HSE06 predicts that Sr₃SSe₂ (P-3m1) (uniaxially strained by +1% along [1-100], zero transverse strain) has a ⟨dNN⟩ of 3.090 Å, a d_min(S–first shell) of 3.055 Å and a longest S bond length in the first coordination shell of 3.074 Å. HSE06 predicts that KNaAg2Se2 (P-3m1) has a calculated smallest valence-to-conduction band gap at the same k-point of 0.916 eV. HSE06 gives Ag₂GeS₃ (Cc) (+0.5% (010) biaxial strain) a calculated E_gap of 1.55 eV. In experiments on unstrained Ag2GeS3 (Cmc21), the band gap is 1.98 eV (optical absorption edge). SevenNet-l3i5 (machine-learned potential) gives Ga₂Hf₂O₇ (C2/m) an E_form of -2.57 eV/atom.